Computed values

Crystal & Space group & Case & measured & Theory & Remark & Result \\
\hline
Rb$_4$SnO$_4$ & P$\bar{1}$ & +1% strain applied along the [100] axis & - & MACE-MPA-0 (machine-learned potential) & - & strain energy per atom 0.153 meV atom⁻¹; uniaxial stress (+ tensile, − compressive) 0.176 GPa \\
HfWN & P31m & under biaxial strain of +1.6% in the (11$\bar{2}$0) plane & - & DFT (LDA) & - & D(E) averaged from about 0.2 eV below to about 0.2 eV above E$_F$ 0.297 states/eV per atom; strain energy per atom 11.01 meV atom⁻¹; direction-averaged in-plane stress σ$_{ip}$ (positive for tension) 8.399 GPa \\
Fe8PtNi3 & P-3m1 & -1.5% uniaxial strain along [0001] & - & MACE-MPA-0 (machine-learned potential) & - & strain energy per atom 1.870 meV atom⁻¹; uniaxial stress (+ tensile, − compressive) -3.245 GPa \\
MnFeNi$_6$ & Cmmm & under biaxial strain of +1.5% in the (001) plane & - & DFT-PBEsol & - & largest Mn–ligand distance in the first coordination shell 2.528 angstrom; strain perpendicular to the (001) plane -1.702 % \\
TiV$_2$RuO$_6$ & R3 & - & - & MACE-MPA-0 (machine-learned potential) & without LO-TO splitting & highest Γ-point phonon frequency 603 cm^-1 \\
MgZn$_5$S$_6$ & R3 & - & - & BLYP & - & calculated minimum direct energy gap 2.089 eV \\
Hg$_5$STe$_4$ & Cm & in the unit cell of Cd$_5$STe$_4$ & - & DFT-PBEsol & - & avg. NN distance r$_{NN}$ 2.725 angstrom; mean distance between the mercury site and the 4 closest atoms 2.759 angstrom \\
SiGe & R$\bar{3}$m & - & - & DFT-r2SCAN & - & volume 21.4 Å3/atom \\
AgCuMn$_2$As$_2$ & Pm & -1.5% strain applied along the [100] axis & - & DFT-PBE & - & length of lattice vector a 7.046 angstrom; unit-cell edge length b 3.639 angstrom; lattice constant c 7.937 angstrom; volumetric mass density 7.468 g cm⁻³; avg. NN distance r$_{NN}$ 2.498 angstrom; distance from arsenic to the closest atom in its first coordination shell 2.421 angstrom \\
Rb3K3NiO4 & P63mc & - & - & DFT-r2SCAN & - & highest spin magnetic moment among all atomic sites 1.610 μ_B \\
NaLiNb2O6 & R3 & - & - & DFT-PBE & - & volume 12.4 Å3/atom \\
fluorite cadmium fluoride & - & under biaxial strain of +0.8% in the (111) plane & unstrained CdF2 (Fm-3m): volume = 13.03 Å³/atom (diffraction) & DFT-PBE & - & volume 13.9 Å3/atom \\